Simulation summary

| Crystal | Space group | Case | lab value | Method | Result |
|---|---|---|---|---|---|
| CuSe6Br2 | P-1 | - | - | DFT-r2SCAN | cell volume per atom 27.5 Å^3/atom |
| CuSn15Te16 | R3m | - | - | r²SCAN+rVV10 | net spin moment 0.00 μB per atom |
| orthorhombic ZnGaAsS | #25 | - | - | HSE06+D3 | cell volume per atom 20.8 Å^3/atom |
| trigonal GaSiSe₃ | #162 | V_Se (q = 0), Se-rich growth conditions | - | r²SCAN+rVV10 | formation energy E_f 2.01 eV |
| rocksalt germanium(II) selenide | #225 | - | GeSe (Pnma): formation enthalpy -50.3 kJ/mol (298.15 K) | DFT-r2SCAN | formation energy per atom -0.14 eV atom⁻¹ |
| IrSe2 | Pnma | - | - | DFT-r2SCAN | formation energy per atom -0.42 eV atom⁻¹ |
| monoclinic Nb₃₂ON₄₀ | #8 | spin polarisation off | - | DFT-r2SCAN | density ρ 7.24 g cm⁻³; cohesion energy 6.70 eV atom⁻¹; total DOS at the Fermi energy 0.19 per eV per atom |
| orthorhombic yttrium vanadate (YVO₄) | #63 | - | YVO4 (I41/amd): bulk modulus 130 GPa (powder, high-pressure X-ray diffraction in nitrogen) | DFT-r2SCAN | bulk modulus B 72 GPa |
| tetragonal Hg₂Cd | #139 | - | - | r²SCAN+rVV10 | elongation of the equilibrium morphology 1.23; Wulff shape flatness 1; area fraction of the dominant facet family in the Wulff shape 36 %; average surface energy of the equilibrium crystal shape 0.60 J/m2; E_f of a 5 nm nanoparticle 0.101 eV atom⁻¹; particle sphericity from the Wulff construction 0.95 |
| orthorhombic Pr₂Ni₂Hg | #65 | - | - | DFT-r2SCAN | density ρ 9.02 g cm⁻³; E_compound − E_competing phases -22 meV/atom; total DOS at the Fermi energy 0.74 per eV per atom |
| hexagonal Y₃Pd₂Ag₃(112̄0) surface | #189 | - | - | r²SCAN+rVV10 | surface formation energy 1.39 J/m2 |
| hexagonal Sc₅Pt₃ | #193 | - | - | DFT-r2SCAN | formation energy per atom -1.09 eV atom⁻¹ |